Computed values

Calculations on CdCl2-type cobalt chloride (space group R-3m, no. 166) with MS2 yield a calculated energy gap of 1.72 eV. In the lab, it shows an optical gap of 3.35 eV (single crystal, charge-transfer absorption edge).

With PET-OMAD-S (machine-learned potential), we obtain for WCuAl (space group Imma, no. 74) (remark: without LO-TO splitting) a highest Γ-point phonon frequency of 544 cm⁻¹.

Calculations on WSnPt2S8 (space group C2/m, no. 12) with GFN1-xTB (tight binding) yield a Debye temperature derived from elastic moduli of 163.5 K.

Calculations on LaCu6As2 (space group P4/mmm, no. 123) (cell parameters taken from SrCu6As2) with r2SCAN yield a calculated energy gap of 0.00 eV.

With SevenNet-0 (machine-learned potential), we obtain for MAX-phase Ti2GaC (+3% equibiaxial strain in (11-20), other strain components zero) an energy relative to the unstrained structure of 23.74 meV atom⁻¹ and a half-trace of the in-plane stress tensor (compression negative) of 8.497 GPa.

Calculations on CaHfPb2O6 (space group F-43m, no. 216) with SevenNet-l3i5 (machine-learned potential) (remark: without LO-TO splitting) yield a highest Γ-point phonon frequency of 812 cm⁻¹.

Calculations on LaNa2BiS4 (space group P-1, no. 2) with MACE-MPA-0 (machine-learned potential) yield a V/N of 25.3 Å^3/atom.

With vdW-DF-C09, we obtain for Ir3Pt5 (space group P4/mmm, no. 123) a calculated energy gap of 0.00 eV.

Calculations on BaPbTe2 (space group P4/mmm, no. 123) with vdW-DF-C09 yield a hole effective mass (harmonic mean over directions) of 0.422 mₑ, an arithmetic mean of the Voigt and Reuss shear moduli of 15.66 GPa, an E_VRH of 40.87 GPa, an elastic tensor component C11 of 62.97 GPa and an elastic tensor component C12 of 39.11 GPa.

With HSE06, we obtain for PtCo3Ni (space group R3m) (+1.5% uniaxial strain along [010]) a V/N of 12.9 Å^3/atom.

With MACE-MPA-0 (machine-learned potential), we obtain for Ge2ZrSnO6 (space group P4/mmm) (remark: without LO-TO splitting) a highest Γ-point phonon frequency of 779 cm⁻¹.

Calculations on SrO (strontium oxide) (space group P63/mmc, no. 194) (+2% equibiaxial strain in (11-20)) with PBEsol yield a calculated min. direct gap of 2.946 eV. Experimentally, unstrained SrO (NaCl structure, Fm-3m) has a smallest direct gap of 5.79 eV (2 K, at X).

With PET-OMat-S (machine-learned potential), we obtain for PtCu6 (space group R-3, no. 148) a V/N of 12.5 Å^3/atom.

With r2SCAN, we obtain for Na2NiPbO4 (space group P2/m, no. 10) (remark: doubtful) a hole effective mass (harmonic mean over directions) of 1.778 mₑ.

Calculations on SrCuTeO6 (space group P312, no. 149) with r2SCAN yield an average DOS within approximately ±0.4 eV of the Fermi level of 0.291 states/eV per atom, a DOS spin polarization near E_F of 89.60 % and a maximum atom-resolved spin moment of 0.495 μB.

With r2SCAN, we obtain for TiSiO4 (titanium orthosilicate) (space group I41/a, no. 88) (+4.5% [110] uniaxial strain) (remark: doubtful) a conduction-band effective mass of 3.81 mₑ.